Simulation summary

## (100) BaIn2Te4 surface (space group P4/nbm), film 12.7 angstroms in thickness
r2SCAN+D3(BJ)-ATM results
computed direct gap E_g,dir: 1.606 eV

## CaPbO3 (space group Pnma), (100) surface, 5.9 Å film
MS-B86bl results
computed direct gap E_g,dir: 1.420 eV

## (010) SrCuInSe3 surface (space group P2_1/m), film 6.1 angstroms in thickness
HSE06 results
computed direct gap E_g,dir: 1.768 eV

## (010) IrSb2 surface (space group P2_1/c), film 13.1 angstroms in thickness
HSE06 results
computed direct gap E_g,dir: 0.553 eV

## GeSi2 (space group I4_1/amd)
HISS results
computed direct gap E_g,dir: 1.333 eV

## Cs2BaI4 (space group C2/m), (010) surface, 5.1 Å film
HSE06 results
computed direct gap E_g,dir: 4.951 eV

## (010) GaAlSSe2 surface (space group Cc), film 11.5 angstroms in thickness
HSE06 results
computed direct gap E_g,dir: 3.058 eV

## SrCu2SiS4 (space group I-42m), (100) surface, 9.2 Å film
HSE06 results
computed direct gap E_g,dir: 2.520 eV
experiment: bulk SrCu2SiS4 (P31): smallest direct gap = 3.4 eV (powder, diffuse reflectance)

## (11-20) Ga3PSb2 surface (space group P3m1), film 6.3 angstroms in thickness
PBEsol results
remark: doubtful: the gap is so narrow that the bands may be crossed or inverted
computed direct gap E_g,dir: 0.330 eV

## ordered Cd0.5Hg0.5S0.5Se0.5 (space group P3m1)
HSEsol results
computed direct gap E_g,dir: 0.589 eV

## YScSb2, thin film exposing the (001) face, around 8 Å thick, {110} surface in the parent cubic setting, substitutional P on the outermost Sb sites
HSEsol results
computed direct gap E_g,dir: 0.889 eV

## MgSO4 (magnesium sulphate) (space group I-4), (100) surface, film 13.1 angstroms in thickness
HSE06 results
computed direct gap E_g,dir: 6.643 eV